{"compound": "platinum hafnium molybdenum oxide PtHf6Mo11O48", "space_group": "No. 8", "method": "r²SCAN+rVV10", "bulk modulus [GPa]": 38}
{"compound": "Sc2CS", "space_group": "No. 166", "method": "hybrid DFT (HSE06)", "theoretical band gap [eV]": 0.22}
{"compound": "Pd6Cu7", "space_group": "I4/mmm", "system": "(110) surface", "method": "the study of adsorption in HSE06+D4 (starting from r²SCAN's structures)", "adsorption energy of H by HSE06+D4 [eV]": -0.60, "adsorption energy of CO by HSE06+D4 [eV]": -1.789, "adsorption energy of H less that of CO by HSE06+D4 [eV]": 1.19}
{"compound": "Ni-Zn compound Ni5Zn", "space_group": "No. 65", "method": "DFT (r2SCAN)", "volume [Å³ per atom]": 10.8}
{"compound": "Ga4GeAs2S", "space_group": "No. 121", "method": "hybrid DFT (HSE06)", "theoretical band gap [eV]": 1.54}
{"compound": "indium vanadium telluride In2VTe4", "space_group": "No. 164", "method": "r²SCAN+rVV10", "density [g/cm³]": 5.67, "energy above competing phases [meV/atom]": -6, "cohesive energy [eV/atom]": 3.36}
{"compound": "palladium niobium nitride PdNb31N32", "space_group": "No. 221", "method": "DFT (r2SCAN)", "density [g/cm³]": 8.28, "energy above competing phases [meV/atom]": 262, "cohesive energy [eV/atom]": 6.61, "states at Fermi level [per eV per atom]": 0.48}
{"compound": "stannite CuZn2InS4", "system": "neutral S vacancy", "method": "DFT (r2SCAN)", "change of the net moment by a vacancy [μB]": 0.00}
{"compound": "ordered LiTe0.5S1.5", "space_group": "No. 14", "method": "hybrid DFT (HSE06)", "theoretical least direct gap [eV]": 1.66, "experimental value": "optical gap = 1.95 eV (at an unstated temperature, from the optical absorption spectrum)"}
{"compound": "chalcopyrite zinc silicon arsenide", "method": "HSE06 with spin-orbit coupling where it matters, averaged at 300 K, over all directions", "mean hole mass in HSE06 [mₑ]": 0.36}
{"compound": "Ba3ZnNb2O9", "space_group": "P-3m1", "method": "DD-r²SCANH with spin-orbit coupling", "excess of the least direct gap over the band gap by DD-r2SCANH [eV]": 0.23}
{"compound": "copper magnesium tin telluride Cu2MgSnTe4", "space_group": "No. 121", "method": "r²SCAN+rVV10", "bulk modulus [GPa]": 50}